Calculated properties

LiSn (No. 227) by r2SCAN+rVV10 → V/N 22.8 Å³ per atom [observed: LiSn (P2/m): volume 20.53 Å³/atom (diffraction)]
iseite (Mn2Mo3O8) by DFT-r2SCAN → V/N 11.4 Å³ per atom [observed: volume 11.50 Å³/atom (diffraction)]
BaTe4O9 (No. 15) by G₀W₀@r2SCAN → onset of fast impact ionization (II) by conduction electrons in one-shot GW 8.29 eV, one-shot GW band gap adopted for the impact-ionization rate calculation 4.96 eV, G0W0 onset energy for rapid impact ionization by hot holes 8.0 eV, hot-electron lifetime 15 eV above the conduction band edge (G0W0) 1.07 fs
Zr3GeSi (No. 65) by DFT-r2SCAN → density ρ 6.50 g/cm^3, energy relative to the most stable decomposition products 1 meV/atom, cohesive energy per atom 6.03 eV per atom, density of states at the Fermi level 0.77 per eV per atom
Zr2Ga (No. 140), (3 3 2) slab by DFT-r2SCAN → surface energy γ 1.88 J m-2
Mg2AgAlPo4 (I-42m) by DFT-r2SCAN → V/N 35.4 Å³ per atom
beta-Ca2SiO4 (P21/c), (100) surface by DFT-r2SCAN → surface energy γ 1.02 J m-2
ScInF6 (No. 148) by r2SCAN, quasi-harmonic to first order → αV/3 at 300 K (r2SCAN) 38.8 ×10⁻⁶ K⁻¹, r2SCAN Grüneisen parameter γ at 300 K 0.44, isochoric temperature derivative of pressure at 300 K from r2SCAN 0.98 MPa/K, αa (300 K, r2SCAN) 66.1 ×10⁻⁶ K⁻¹, r2SCAN b-axis CTE at 300 K 66.1 ×10⁻⁶ K⁻¹, coefficient of linear thermal expansion parallel to c at 300 K from DFT with the r2SCAN functional -15.7 ×10⁻⁶ K⁻¹
BaAg2SnS4 (I222) by DFT-r2SCAN → κph,a (300 K, r2SCAN BTE) 0.81 W/(m·K), r2SCAN lattice thermal conductivity κL in the b direction at 300 K from the phonon Boltzmann equation 0.53 W/(m·K), lattice thermal conductivity κL in the c direction at 300 K from the phonon BTE with the r2SCAN functional 0.75 W/(m·K), cutoff MFP giving half of the total lattice thermal conductivity at 300 K by the BTE with the r2SCAN meta-GGA 19.2 nm, κL (avg., isotopically pure, 300 K, r2SCAN-BTE) 0.70 W/(m·K), 4-phonon to total scattering rate ratio for heat-carrying modes (phonon BTE, r2SCAN, 300 K) 24.2 %
YZnSn (No. 194) by DFT-r2SCAN → bulk modulus K 71 GPa
HoPt (Pnma) by DFT-r2SCAN → bulk modulus K 117 GPa
Sc5Pd2 (No. 66) by phonons alone in r2SCAN, at 300 K → r2SCAN electron mean free path at 300 K, including any spin-orbit correction 2.7 nm, intrinsic (phonon-limited) resistivity ρe-ph at T = 300 K (r²SCAN plus SOC correction, if any) 98.66 micro-ohm cm
SmPd2Ga3 (No. 191) by DFT-r2SCAN (remark: 4f moments left out) → magnetic moment per atom 0.00 μB per atom
In4Sb3Se (I-42m), (211) surface by r2SCAN+rVV10 → surface energy γ 0.41 J m-2
Mg2In2Se5 (No. 164) by TASK → computed direct–fundamental bandgap difference (TASK) 0.00 eV
weberite-type Y3TaO7 (No. 20), (0 1 1) slab by DFT-r2SCAN → surface energy γ 0.94 J m-2